Calculated properties

Ge2O8SiSn in P-1, biaxial ε_∥ = -0.5%, (001) plane; r2SCAN meta-GGA; longest Si–neighbour distance in the first coordination sphere: 1.856 Å; out-of-plane strain normal to (001): 0.341 %
CaO9Sn3Sr2 in P4/mmm, pressurized to 4.5 GPa; HSE06 hybrid DFT; calculated minimum direct band gap: 4.493 eV
O4SiSn in Cmmm, biaxial ε_∥ = -0.75%, (001) plane; GW (G0W0 from PBE); calculated minimum direct band gap: 4.289 eV
Mg3SSe2 in P-6m2; PET-OMat-S+D3(BJ) (machine-learned potential) (remark: without LO-TO splitting); ω_max(Γ): 372 cm⁻¹
HfO4W in Pc; DFT (PBE) (remark: doubtful: it includes the strain energy of another functional's geometry); formation energy per atom: -2.46 eV per atom
FeLaLu2O6 in Amm2; SCAN; largest atomic spin magnetic moment: 4.030 Bohr magnetons
NiPd2Si6 in Immm; DFT (PBEsol); electronic DOS in a window of about ±0.2 eV centered on the Fermi energy: 0.292 states/eV per atom
Be3CoFe8O16 in P-4m2; PBE+U; magnetization M: 1.32 μB per atom
Al2Co in P-3m1; DFT (PBEsol); electronic DOS in a window of about ±0.2 eV centered on the Fermi energy: 0.612 states/eV per atom; spin polarisation of the electronic states near the Fermi level: -3.75 %; largest atomic spin magnetic moment: 0.422 Bohr magnetons
NbTe4W in P-6m2, biaxial ε_∥ = -1%, (0001) plane; rev-vdW-DF2; calculated E_gap: 0.00 eV
S3SiZn in R3c; MACE-MPA-0 (machine-learned potential); polycrystalline shear modulus in the Voigt-Reuss-Hill approximation: 11.72 GPa; Young's modulus E in the Hill approximation: 32.88 GPa; stiffness matrix element C11: 119.1 GPa; stiffness matrix element C12: 72.13 GPa; stiffness matrix element C13: 15.21 GPa; stiffness matrix element C33: 89.97 GPa
Ge3SnTe4 in Cm; HSE06 hybrid DFT; calculated E_gap: 0.48 eV
rock salt AsIn; GFN1-xTB (tight binding) (remark: without LO-TO splitting); ω_max(Γ): 208 cm⁻¹ [lab value: AsIn (zincblende, F-43m): highest zone-centre phonon 217.4 cm⁻¹ (300 K, polarized micro-Raman)]
Co2Ni3Ru3 in P-4m2; PET-OMat-S (machine-learned potential); lowest optical-branch frequency at the BZ center (negative for an imaginary mode): 126.9 cm⁻¹
Al2As2GaP in Cm; AM05; calculated E_gap: 1.43 eV
BaSrTi2O6 in Pm; GW (G0W0 from PBE); calculated minimum direct band gap: 3.915 eV [lab value: BaSrTi2O6 (alloy, Pm-3m): smallest direct gap 3.96 eV (film, optical transmittance)]